Calculated properties

NbSiC2 (R3m)
functional: r²SCAN+SOC
average DOS within approximately ±0.2 eV of the Fermi level: 0.444 states/eV per atom
⟨vF⟩: 3.360 10⁵ m/s

Cs2KOCl (P4/mmm)
functional: DFT-PBEsol
remark: without LO-TO splitting
highest optical phonon frequency at Γ: 259 cm^-1

Si3C2 (Cm), +1.6% (001) biaxial strain
functional: DFT-HSE06
theoretical band gap Eg: 0.00 eV

MgSO4 (Cmcm)
functional: DFT-r2SCAN
cell parameter a: 5.171 Å
lattice constant b: 7.875 Å
unit-cell edge length c: 6.426 Å
volumetric mass density: 3.055 g/cm^3
average nearest-neighbor distance: 1.558 Å
shortest S nearest-neighbour distance: 1.451 Å
experiment: a = 5.175, b = 7.876, c = 6.495 Å (300 K, diffraction, on the paper's own axes), density 2.93 g/cm³

Ra2MgCaSe4 (P2/m)
functional: mTASK
directional harmonic mean hole mass ⟨1/mh*⟩⁻¹: 0.530 m_0

GaSCl (P21/m)
functional: PET-OMat-S+D3(BJ) (machine-learned potential)
cell volume per atom: 24.0 Å³ per atom

Pt2AsP3 (P21)
functional: DFT-r2SCAN
cell volume per atom: 16.2 Å³ per atom

CaZrIr2 (P4/mmm)
functional: DFT-r2SCAN
remark: doubtful
average DOS within approximately ±0.2 eV of the Fermi level: 0.366 states/eV per atom
⟨vF⟩: 5.635 10⁵ m/s

Au4Sn2Se3STe2 (P1), in the unit cell of Ag4Sn2Se3STe2
functional: DFT-HSE06
theoretical band gap Eg: 1.56 eV

Sn4SiGe3 (Cm), -0.5% uniaxial strain along [001]
functional: GFN1-xTB (tight binding)
E_strain: 0.129 meV atom⁻¹
uniaxial stress σ (positive in tension): -0.289 GPa

ZnMoN2 (P63/mmc), -0.75% biaxial strain in the (10-10) plane
functional: DFT-HSE06
lowest optical phonon frequency at Γ (imaginary shown as negative): 80.29 cm^-1

La3GeSeS (C2)
functional: r²SCAN+SOC
average DOS within approximately ±0.4 eV of the Fermi level: 0.349 states/eV per atom
excess enthalpy over a mechanical mixture of Immm La3GeSe2 and Immm La3GeS2: 4.393 meV atom⁻¹

Cd4HgSeTe4 (R3m)
functional: Stillinger-Weber (force field)
remark: without LO-TO splitting
highest optical phonon frequency at Γ: 234 cm^-1

ScHf3N4 (Cmmm)
functional: DFT-PBEsol
cell volume per atom: 11.3 Å³ per atom

Hg2Zn2Se3Te (Pm)
functional: DFT-PBEsol
remark: without LO-TO splitting
highest optical phonon frequency at Γ: 208 cm^-1

Ca2RuRhN2 (Pmmm)
functional: DFT-r2SCAN
average DOS within approximately ±0.4 eV of the Fermi level: 0.461 states/eV per atom
maximum phonon frequency at Γ (simulation cell): 817.9 cm^-1

InSnAs (F-43m)
functional: DFT-r2SCAN
remark: doubtful; without LO-TO splitting
highest optical phonon frequency at Γ: 82 cm^-1

Y2CuIr (P4/mmm)
functional: optB88-vdW
remark: doubtful: it includes the strain energy of another functional's geometry
excess enthalpy over a mechanical mixture of Pm-3m YIr and Pm-3m YCu: -41.09 meV atom⁻¹

weberite-type La3TaO7 (Cmcm), -1% axial strain in the [010] direction
functional: DFT-HSE06
theoretical band gap Eg: 4.98 eV
experiment: unstrained La3TaO7 (orthorhombic weberite, Cmcm): band gap 4.6 eV

GeBiTe2Se (C2), -0.5% biaxial strain in the (001) plane
functional: PET-OMat-S+D3(BJ) (machine-learned potential)
E_strain: 0.316 meV atom⁻¹
⟨σ∥⟩ (tension positive): -0.330 GPa

CaPbF6 (Fm-3m)
functional: BLYP
remark: without LO-TO splitting
highest optical phonon frequency at Γ: 524 cm^-1

Mg2GeO4 (P-3m1)
functional: DFT-r2SCAN
formation energy: -2.54 eV/atom

MgInIBrCl (Pmmm)
functional: TPSSh
cell volume per atom: 30.5 Å³ per atom

PdIrGe (P4/nmm)
functional: DFT-PBEsol
average DOS within approximately ±0.2 eV of the Fermi level: 0.688 states/eV per atom
elastic constant C11: 245.7 GPa
elastic constant C12: 144.1 GPa
elastic constant C13: 170.7 GPa
elastic constant C33: 289.9 GPa
elastic constant C44: -6.40 GPa